Calculated properties

FeSi-type RuGe by G₀W₀@r2SCAN => onset energy of fast electron-initiated impact ionization (G0W0) 2.06 eV, calculated G₀W₀ bandgap E_g entering the impact ionisation rates 0.29 eV, onset of fast hole impact ionization (II) in one-shot GW 1.6 eV, one-shot GW lifetime of electrons 15 eV above the bottom of the conduction band 0.61 fs; vs experiment: band gap = 0.15 eV (B20 cubic, ceramic, electrical resistivity)
Na3BiMg2O6 in C2/m by G₀W₀@r2SCAN => onset energy of fast electron-initiated impact ionization (G0W0) 11.35 eV, calculated G₀W₀ bandgap E_g entering the impact ionisation rates 4.57 eV, onset of fast hole impact ionization (II) in one-shot GW 8.0 eV, one-shot GW lifetime of electrons 15 eV above the bottom of the conduction band 2.99 fs
AlSb (aluminium antimonide) in F-43m by G₀W₀@r2SCAN => onset energy of fast electron-initiated impact ionization (G0W0) 4.94 eV, calculated G₀W₀ bandgap E_g entering the impact ionisation rates 1.99 eV, onset of fast hole impact ionization (II) in one-shot GW 4.7 eV, one-shot GW lifetime of electrons 15 eV above the bottom of the conduction band 0.43 fs; vs experiment: band gap = 1.6 eV
ScIn3O6 in R3 by G₀W₀@r2SCAN => onset energy of fast electron-initiated impact ionization (G0W0) 10.04 eV, calculated G₀W₀ bandgap E_g entering the impact ionisation rates 4.08 eV, onset of fast hole impact ionization (II) in one-shot GW 11.5 eV, one-shot GW lifetime of electrons 15 eV above the bottom of the conduction band 1.69 fs
Bi6ZrO12 in P1 by G₀W₀@r2SCAN => onset energy of fast electron-initiated impact ionization (G0W0) 6.82 eV, onset of fast hole impact ionization (II) in one-shot GW 4.6 eV, one-shot GW lifetime of electrons 15 eV above the bottom of the conduction band 1.03 fs, calculated G₀W₀ bandgap E_g entering the impact ionisation rates 2.82 eV